With HSE06, we obtain for ordered Sn0.5Ge0.5O2 in I-4, tetragonal (remark: doubtful: two programs disagree under PBEsol) a ν_VRH of 0.252.

Calculations on LiNbRuSi in F-43m, cubic with GAM yield a ν_VRH of 0.273, an isotropic aggregate V_P of 6.902 km s⁻¹, a transverse sound velocity v_t of the polycrystalline aggregate of 3.857 km s⁻¹ and a Θ_D (elastic) of 540.8 K.

With PBEsol, we obtain for OPbSc3 in Pm-3m, cubic a ν_VRH of 0.353, an isotropic aggregate V_P of 4.658 km s⁻¹, a transverse sound velocity v_t of the polycrystalline aggregate of 2.222 km s⁻¹ and a Θ_D (elastic) of 287.6 K.

With r2SCAN, we obtain for LaCdIn5 in P4/mmm a ν_VRH of 0.329, an isotropic aggregate V_P of 3.222 km s⁻¹, a transverse sound velocity v_t of the polycrystalline aggregate of 1.627 km s⁻¹ and a Θ_D (elastic) of 180.7 K.

In the lab, BaTiO3 (P4mm) shows a Poisson's ratio of 0.31 (polycrystal), a longitudinal speed of sound of 5.47 km/s (thickness mode of piezoelectric plate) and a transverse speed of sound of 3.03 km/s (293 K, sample density 5.5 g/cm3). With PBEsol, we obtain for cubic BaTiO3 in Pm-3m a ν_VRH of 0.234, an isotropic aggregate V_P of 7.362 km s⁻¹, a transverse sound velocity v_t of the polycrystalline aggregate of 4.341 km s⁻¹ and a Θ_D (elastic) of 616.5 K.

With PBEsol, we obtain for Ir4MgSc in F-43m, cubic a ν_VRH of 0.324, an isotropic aggregate V_P of 4.930 km s⁻¹, a transverse sound velocity v_t of the polycrystalline aggregate of 2.518 km s⁻¹ and a Θ_D (elastic) of 331.5 K.

With vdW-DF-cx, we obtain for Mg6O8Pb in Fm-3m, cubic a ν_VRH of 0.210, an isotropic aggregate V_P of 6.994 km s⁻¹, a transverse sound velocity v_t of the polycrystalline aggregate of 4.237 km s⁻¹ and a Θ_D (elastic) of 625.6 K.

With PBEsol, we obtain for Ga6O12SSr4 in I-43m, cubic a ν_VRH of 0.397, an isotropic aggregate V_P of 5.212 km s⁻¹, a transverse sound velocity v_t of the polycrystalline aggregate of 2.153 km s⁻¹ and a Θ_D (elastic) of 274.3 K.

With r2SCAN, we obtain for Pd7Pb in Fm-3m a ν_VRH of 0.397, an isotropic aggregate V_P of 4.137 km s⁻¹, a transverse sound velocity v_t of the polycrystalline aggregate of 1.711 km s⁻¹ and a Θ_D (elastic) of 229.5 K.

Calculations on CoFePtV in Pmmm, orthorhombic with r2SCAN (remark: doubtful) yield a ν_VRH of 0.237, an isotropic aggregate V_P of 5.411 km s⁻¹, a transverse sound velocity v_t of the polycrystalline aggregate of 3.179 km s⁻¹ and a Θ_D (elastic) of 448.1 K.

Calculations on Br6Rb2Ta in Fm-3m, cubic with BEEF-vdW yield a ν_VRH of 0.287, an isotropic aggregate V_P of 2.118 km s⁻¹, a transverse sound velocity v_t of the polycrystalline aggregate of 1.157 km s⁻¹ and a Θ_D (elastic) of 116.1 K.

With PBEsol, we obtain for BCo3Sn in Pm-3m, cubic a ν_VRH of 0.304, an isotropic aggregate V_P of 6.196 km s⁻¹, a transverse sound velocity v_t of the polycrystalline aggregate of 3.286 km s⁻¹ and a Θ_D (elastic) of 489.5 K.